How well do first-principles methods describe ellisite (Tl3AsS3)?

Lattice constant a
- lab: 9.571 Å (single crystal, single-crystal diffraction)
- calculated, DFT (r2SCAN): 9.705 Å
- calculated, DFT (PBE): 9.859 Å

Density
- lab: 7.1 g/cm³ (ellisite, synthetic)
- calculated, r²SCAN+rVV10: 6.91 g/cm³
- calculated, DFT (r2SCAN): 6.733 g/cm³
- calculated, rev-vdW-DF2: 6.9 g/cm³
- calculated, r²SCANh: 6.68 g/cm³
- calculated, DFT (PBE): 6.363 g/cm³

Lattice constant c
- lab: 6.99 Å (ellisite, synthetic)
- lab: 6.991 Å (diffraction)
- lab: 6.989 Å (ellisite, hexagonal axes, X-ray diffraction)
- calculated, DFT (PBE): 7.253 Å
- calculated, DFT (r2SCAN): 7.113 Å

Volume
- lab: 26.41 Å³/atom (diffraction)
- calculated, PET-OMAD-S (machine-learned potential): 25.54 Å³/atom
- calculated, DFT (PBE): 29.22 Å³/atom
- calculated, MS0: 28.32 Å³/atom
- calculated, PET-OMat-S (machine-learned potential): 29.23 Å³/atom
- calculated, r²SCANh: 27.84 Å³/atom
- calculated, DFT-LDA: 24.17 Å³/atom
- calculated, the RPA on the volume (on PBEsol's orbitals): 26.63 Å³/atom
- calculated, TPSS: 27.17 Å³/atom
- calculated, DFT (PBEsol): 25.64 Å³/atom
- calculated, rSCAN: 27.59 Å³/atom
- calculated, r²SCAN+rVV10: 26.93 Å³/atom
- calculated, MACE-MPA-0 (machine-learned potential): 28.73 Å³/atom
- calculated, DFT (r2SCAN): 27.63 Å³/atom
- calculated, PET-MAD-S 1.6 (machine-learned potential): 27.81 Å³/atom

Highest zone-center phonon (calculated without LO-TO splitting)
- lab: 357 cm⁻¹ (powder, 77 K, infrared absorption)
- calculated, DFT (r2SCAN): 354.3 cm⁻¹
- calculated, DFT (PBEsol): 341.5 cm⁻¹

Melting point
- lab: 295 °C, or 568 K (incongruent, decomposes on fusion, freezing-point curves)
- lab: 598 K (DTA and sealed-tube runs)
- calculated, DFT (PBEsol): 620 K
- calculated, DFT (r2SCAN): 678.2 K